BiFrBr6 in R-3, (11-20) in-plane biaxial strain of +0.75%
functional: mBEEF
volume: 40.2 Å³ per atom

AuNiTe in P4/nmm
functional: DFT-PBEsol
volume: 18.0 Å³ per atom

Ca4LiB3N6 in Im-3m
functional: DFT-HSE06
volume: 12.7 Å³ per atom
experiment: volume = 12.86 Å³/atom (diffraction)

Al2Pd3Zn in P4/mmm
functional: r2SCAN+SOC
volume: 14.1 Å³ per atom

GaCoFeV in F-43m
functional: DFT (LDA)
volume: 11.1 Å³ per atom

Zn5SeTe4 in R-3m
functional: SevenNet-0 (machine-learned potential)
volume: 23.0 Å³ per atom

AlScN2 in R-3m, (0001) in-plane biaxial strain of +3%
functional: DFT-r2SCAN
volume: 10.4 Å³ per atom

Hg3CdTe2Se2 in C2
functional: Stillinger-Weber (force field)
volume: 30.8 Å³ per atom